Janus SnSSe (P3m1), -0.75% biaxial strain in the (0001) plane
functional: MS2
electron band mass: 0.34 m_0

InScO3 (P3m1), on the lattice of YScO3
functional: PBE
theoretical direct gap Eg,dir: 1.739 eV

YSc3AlN5 (R3m)
functional: PET-OMat-S (machine-learned potential)
G_Hill: 125.2 GPa
VRH-averaged elastic modulus E: 308.1 GPa
elastic stiffness constant C11: 367.2 GPa
elastic stiffness constant C12: 119.4 GPa
elastic stiffness constant C13: 83.03 GPa
elastic stiffness constant C33: 414.1 GPa

orthorhombic ZnSiN2 (Pna21), +0.75% uniaxial strain along [100]
functional: PBEsol
a-axis lattice constant: 5.280 Å
unit cell dimension b: 6.224 Å
c: 5.024 Å
volumetric mass density: 4.887 g/cm^3
nearest-neighbor distance averaged over all atoms: 1.816 Å
minimum first-shell distance around Zn: 2.022 Å
lab value: ZnSiN2 (Pna21): a = 5.246, b = 6.28, c = 5.022 Å (powder XRD, on the paper's own axes)

AsNa₃Se₃ (R3c)
functional: PBEsol
formation energy per atom: -0.77 eV/atom

ordered PbS₀.₅Se₀.₅ (P4/mmm)
functional: r2SCAN
formation energy per atom: -0.66 eV/atom

BaSb2O6 (P-31m), -2.4% biaxial strain in the (11-20) plane
functional: PBEsol
lowest ω_opt(Γ) (< 0 if imaginary): 97.72 cm⁻¹
mean electronic dielectric constant ε∞: 3.529
mean long-wavelength refractive index: 1.879

C₃PbSi₂ (P3m1), under 1.5 GPa
functional: HSE06@PBE
theoretical band gap: 1.17 eV

ordered Si₀.₅Ge₀.₅ (P3m1), under 4 GPa
functional: RPBE
theoretical direct gap Eg,dir: 0.335 eV

barium lanthanum tantalum oxide (Ba₂LaTaO₆) (Pmm2), under 8 GPa
functional: WC
atomic volume: 15.9 Å³/atom

wurtzite InN (P63mc), -2.25% biaxial strain in the (10-10) plane, other dimensions held
functional: PET-MAD-S 1.6+D3(BJ) (machine-learned potential)
lowest ω_opt(Γ) (< 0 if imaginary): 84.01 cm⁻¹

Ni5Zn2Al3 (P4/mmm), +2% biaxial strain in the (100) plane, other dimensions held
functional: PBE
DOS near EF (about ±0.2 eV): 0.517 states/eV per atom
energy difference ΔE with respect to the unstrained lattice: 8.527 meV per atom
mean biaxial stress (tension positive): 5.703 GPa

caesium chloride (CsCl) (F4̄3m)
functional: MS2
theoretical band gap: 4.92 eV
lab value: CsCl (Pm-3m): band gap = 8.2 eV

BrClH₂Sr₂ (P4mm)
functional: SevenNet-l3i5 (machine-learned potential)
G_Hill: 17.16 GPa
VRH-averaged elastic modulus E: 43.54 GPa
elastic stiffness constant C11: 67.80 GPa
elastic stiffness constant C12: 21.08 GPa
elastic stiffness constant C13: 24.39 GPa
elastic stiffness constant C33: 30.01 GPa

OSV (Pmn2₁)
functional: PBEsol
formation energy per atom: -1.50 eV/atom

cadmium germanium nitride (CdGeN₂) (P3m1)
functional: MACE-MPA-0 (machine-learned potential)
lowest ω_opt(Γ) (< 0 if imaginary): 67.33 cm⁻¹